Simulation summary

Compound, Symmetry, Case, Theory, Remark, Result, experiment
BiNbO4, Cmc2_1, -, r²SCAN, without LO-TO splitting, highest optical phonon frequency at Γ 877 cm^-1, "BiNbO4 (Pnna): highest zone-centre phonon = 894 cm⁻¹ (powder, Raman scattering at room temperature)"
InTe, R3m, "biaxial ε∥ = -1.5%, (0001) plane", DFT-LDA, -, ΔE vs. the undeformed cell 3.266 meV/atom; ⟨σ∥⟩ (tension positive) -1.050 GPa, -
La2YNi2, Cmmm, -, HSE, -, formation energy -0.25 eV per atom, -
alpha-Bi2Te3, -, -, M06-2X, -, calculated lowest direct bandgap 3.271 eV, smallest direct gap = 0.18 eV
alpha-NaN3, -, -, r²SCAN, -, unit cell dimension a 6.125 Å; unit-cell parameter b 3.651 Å; c 5.200 Å; theoretical density 1.929 g/cm^3; mean NN distance 1.492 Å; avg. distance from Na to its 6 NNs 2.491 Å, "a = 6.211, b = 3.658, c = 5.323 Å (on the paper's own axes); NaN3 (hexagonal, R-3m): density = 1.846 g/cm³ (293 K)"
Al3As2Sb, Imm2, "biaxial ε∥ = +3%, (010) plane", HSE, -, calculated lowest direct bandgap 1.800 eV, -
Zn3GaAl, P6_3mc, -, HSEsol, -, calculated VBM–CBM gap 0.00 eV, -
Hf2V3Cr, R-3m, -, r²SCAN, -, calculated VBM–CBM gap 0.00 eV, -
Ba3SrC8, C2, +3.6% [100]/[010] shear strain, PET-OMAD-S+D3(BJ) (machine-learned potential), -, ΔE vs. the undeformed cell 2.819 meV/atom; τ 1.155 GPa, -
Ga3AlN3P, R3m, -, HSE, -, calculated lowest direct bandgap 0.901 eV; orientationally averaged effective hole mass (harmonic average) 0.392 m_e, -
CaCo2O6, P-31m, uniaxial strain ε = +2.25% along [11-20], r²SCAN, -, net magnetization 0.44 μB per atom, -
Sr2AlO4, I4/mmm, -, HSE, -, elastic stiffness coefficient c44 57.31 GPa; Poisson's ratio from the Hill-averaged bulk and shear moduli 0.280; polycrystalline P-wave velocity 6.402 km/s; transverse elastic wave velocity in the polycrystal 3.542 km/s; Debye temperature (elastic) 501.4 K, -
B2 LuZn, Pm-3m, -, HISS, -, DOS within ~0.4 eV of EF 0.489 states/eV per atom; highest zone-center phonon frequency of the computed cell 146.2 cm^-1, -
wolframite InTaO4, -, "biaxial ε∥ = -1%, (001) plane", r²SCAN, -, calculated lowest direct bandgap 4.471 eV, -
Cu3VS3Se, R3m, -, B3LYP, -, calculated VBM–CBM gap 2.25 eV, -
Ag4Au2TaNbS8, P-4m2, "-3% biaxial strain parallel to (001), zero out-of-plane strain", RS-DDH, -, calculated VBM–CBM gap 2.62 eV, -
CuAu2AsTe4, I-42m, -, r²SCAN, -, lowest optical-branch frequency at the BZ center (negative for an imaginary mode) 33.18 cm^-1, -
Ag2HgGeSSe3, Cm, "biaxial ε∥ = -0.5%, (001) plane", PET-OMAD-S (machine-learned potential), -, lowest optical-branch frequency at the BZ center (negative for an imaginary mode) 21.88 cm^-1, -
BaMgAl3, I-4m2, uniaxial strain ε = +1% along [100], SevenNet-l3i5 (machine-learned potential), without LO-TO splitting, highest optical phonon frequency at Γ 271 cm^-1, -
MgAg5, F-43m, -, PBEsol+SOC, -, DOS within ~0.2 eV of EF 0.359 states/eV per atom, -
Ti3N, P6_322, -, PBEsol+DMFT, -, calculated VBM–CBM gap 0.00 eV, -
CaIn2O4, Fd-3m, "-3.6% biaxial strain parallel to (001), zero out-of-plane strain", r²SCAN+rVV10, -, calculated VBM–CBM gap 2.96 eV, "unstrained CaIn2O4 (Pnma): band gap = 3.2 eV (powder, approximate, RuO2-loaded photocatalyst)"
CsK3S2, P-4m2, -, GGA-PBEsol, -, static relative permittivity 6.8, -
Sc6Sn2N, Fm-3m, -, r²SCAN, -, formation energy -0.92 eV per atom, -